## cesium lithium chromium oxide (CsLiCrO4) (F-43m)
hybrid DFT (HSE06) results
calculated direct band gap: 4.45 eV

## barium zirconium titanium oxide (Ba5Zr3Ti2O15) (R-3m)
hybrid DFT (HSE06) results
calculated direct band gap: 4.03 eV

## 2H-LiNbSe2
r2SCAN+rVV10 results
calculated direct band gap: 1.46 eV

## cesium mercury palladium bromide (Cs2HgPdBr6) (I4/mmm)
hybrid DFT (HSE06) results
calculated direct band gap: 1.93 eV

## Rb3Mo2O6F3 (Cm)
DFT (r2SCAN) results
calculated direct band gap: 3.83 eV

## LuSnSbO6 (P312)
hybrid DFT (HSE06) results
calculated direct band gap: 4.93 eV
calculated density: 7.41 g/cm3
E_compound − E_competing phases: 19 meV per atom

## KNaB2O4 (R32)
hybrid DFT (HSE06) results
calculated direct band gap: 5.85 eV

## rubidium gold tungsten oxide (Rb7Au3W2O8) (P-3m1)
hybrid DFT (HSE06) results
calculated direct band gap: 2.75 eV

## CaTh(AsO4)2 (I-4m2)
hybrid DFT (HSE06) results
calculated direct band gap: 6.06 eV

## MgCl2 (P-31m)
DFT (r2SCAN) results
calculated direct band gap: 5.38 eV
measured: MgCl2 (R-3m): band gap 9.2 eV

## cesium silver cerium chloride (Cs2AgCeCl6) (Fm-3m)
r2SCAN+rVV10 results
calculated direct band gap: 1.14 eV

## bismuth chloride (BiCl3) (Pnma)
hybrid DFT (HSE06) results
calculated direct band gap: 4.53 eV

## cesium silver mercury oxide (CsAgHg3O4) (P-42m)
DFT (r2SCAN) results
calculated direct band gap: 1.60 eV

## mercury manganese sulfide (HgMnS2) (R3m)
hybrid DFT (HSE06) results
calculated direct band gap: 1.66 eV

## potassium copper zirconium selenide (KCuZrSe3) (Cmcm)
hybrid DFT (HSE06) results
calculated direct band gap: 1.02 eV
calculated density: 4.84 g/cm3
E_compound − E_competing phases: -48 meV per atom
measured: band gap 0.9 eV (powder, diffuse reflectance)

## YSBr (Pmmn)
hybrid DFT (HSE06) results
calculated direct band gap: 3.86 eV